Calculations on rhombohedral Y2Rh3Al (R-3m) with PET-OMat-S (machine-learned potential) yield a V/N of 18.1 Å³ per atom.

Calculations on corundum-type V2O3 (-2.4% isotropic strain within the (10-10) plane) with GGA-PBEsol (remark: doubtful) yield a V/N of 9.2 Å³ per atom. In experiments on unstrained V2O3 (R-3c), the volume is 9.86 Å³/atom (diffraction).